{"formula": "CuTlSe2 (copper thallium selenide)", "sg": "No. 122", "case": "(1 1 0) surface plane, t_film = 8.3 Å", "xc": "revPBE", "theoretical band gap [eV]": 0.2}
{"formula": "CsK3Ag2Bi2", "sg": "Pm", "xc": "HSE06", "theoretical band gap [eV]": 1.1}
{"formula": "(10-10)-oriented Mg3SSe2 surface", "sg": "No. 164", "case": "t_film = 13.1 Å", "xc": "LAK", "theoretical band gap [eV]": 1.2}
{"formula": "GeHfO8PbSi", "sg": "No. 2", "xc": "PBE", "theoretical band gap [eV]": 0.9}
{"formula": "Co-Ni-Cu compound Co4NiCu", "sg": "No. 8", "xc": "PBEsol", "theoretical band gap [eV]": 0.0}
{"formula": "Mn2CuAl", "sg": "Pmmm", "case": "(110) surface, 8.6 Å film", "xc": "PBEsol", "theoretical band gap [eV]": 0.0}
{"formula": "Sb4SSeTe4", "sg": "Pm", "xc": "HSE06@PBE", "theoretical band gap [eV]": 0.6}
{"formula": "hexagonal Na3Sb", "sg": "P63/mmc", "xc": "LDA", "theoretical band gap [eV]": 0.4, "experimental value": "band gap = 1.1 eV (hexagonal, Na3As type, n-type)"}
{"formula": "HgS3Sb", "sg": "No. 2", "case": "two-dimensional structure, 1 layer thick", "xc": "HSE06@PBE", "theoretical band gap [eV]": 2.2}
{"formula": "CaZnBiF (calcium zinc bismuth fluoride)", "sg": "No. 129", "case": "(1 0 0) surface plane, t_film = 6.3 Å", "xc": "PBEsol", "theoretical band gap [eV]": 0.0}
{"formula": "Ni", "sg": "Fm-3m", "case": "(001) surface, 6.9 Å film", "xc": "revPBE", "theoretical band gap [eV]": 0.0, "experimental value": "bulk Ni (Fm-3m): band gap = 0 eV (a metal, no gap)"}
{"formula": "(1 0 0)-oriented Pb2SSe surface", "sg": "No. 129", "case": "t_film = 8.6 Å", "xc": "r2SCAN", "theoretical band gap [eV]": 1.3, "experimental value": "bulk PbS0.5Se0.5 (alloy, Fm-3m): band gap = 0.33 eV (300 K)"}